[RPBE] NaSbSTe (Pmm2), under 4 GPa: theoretical band gap = 0.00 eV
[GFN1-xTB (tight binding)] ordered WSe1.75Te0.25 (P3m1): theoretical band gap = 0.85 eV
[HSE06@PBE] Mo2SSe2Te (P3m1), biaxially strained by -0.75% in the (0001) plane: theoretical band gap = 0.83 eV
[HSE] SnPb3S4 (Pm-3m), at the lattice parameters of SnPb3Se4: theoretical band gap = 0.30 eV
[r²SCAN] SnSi2O6 (C222): theoretical band gap = 3.90 eV
[PBE0] calcite-type cadmium carbonate: theoretical band gap = 5.46 eV
[GGA-PBEsol] ZrVN2 (P4/mmm), at the lattice parameters of ZrNbN2: theoretical band gap = 0.00 eV
[GGA-PBEsol] ordered CsCl0.5Br0.5 (P4mm), biaxially strained by -1.5% in the (001) plane: theoretical band gap = 4.26 eV
[HSE] Suzuki-type Na6CdCl8: theoretical band gap = 5.68 eV
[GW (G0W0 from PBE)] wurtzite zinc sulfide: theoretical band gap = 3.41 eV; vs measured: band gap = 3.91 eV (2H, 2 K, gap at Gamma)
[HSE06@PBE] LiCaAlF6 (P312): theoretical band gap = 10.14 eV; vs measured: LiCaAlF6 (P-31c): optical gap = 11.07 eV (VUV absorption edge at 112 nm)
[HSE06@PBE] Sn4S5Se3, sheet, +2.4% biaxial strain in its plane: theoretical band gap = 1.78 eV
[optB86b-vdW] Cs2MoNaF6 (Fm-3m), biaxially strained by +2.4% in the (111) plane: theoretical band gap = 1.89 eV
[HSE06@PBE] indium(I) bromide (Cmcm): theoretical band gap = 1.48 eV; vs measured: band gap = 2.13 eV (an indirect exciton gap, at 2 K, by wavelength-modulated absorption, on a single crystal)
[GGA-PBE] YScNb2O8 (P1), uniaxial strain ∥ [010]: -1%: theoretical band gap = 2.80 eV
[GGA-PBEsol] GaAlO3 (Cm): theoretical band gap = 3.12 eV; vs measured: GaAlO3 (alloy, R-3c): band gap = 6.45 eV (film, XPS energy-loss onset)
[HSE06@PBE] Ga2AlP3 (Cmc2_1), biaxially strained by +2.4% in the (100) plane: theoretical band gap = 2.04 eV
[GLLB-SC] MgZn2O3 (P3m1): theoretical band gap = 3.01 eV; vs measured: MgZn2O3 (alloy, P63mc): band gap = 3.99 eV (film, optical transmission)
[LAK] NbWS3Se (P3m1), biaxially strained by +2.4% in the (0001) plane: theoretical band gap = 0.00 eV
[HSE06@PBE] ordered SnS0.5Se1.5 (P-3m1): theoretical band gap = 1.31 eV
[GGA-PBE] YLuO3 (P6_3/mmc), uniaxial strain ∥ [0001]: -1.2%: theoretical band gap = 3.16 eV
[vdW-DF-cx] MgI2, sheet, +1.6% uniaxial strain in its plane, at right angles to a shortest lattice vector: theoretical band gap = 3.69 eV
[HSE06@PBE] AgGaCl2Br2 (C2/m): theoretical band gap = 2.34 eV
[GGA-PBEsol] Pt3Pd5 (Cmm2): theoretical band gap = 0.00 eV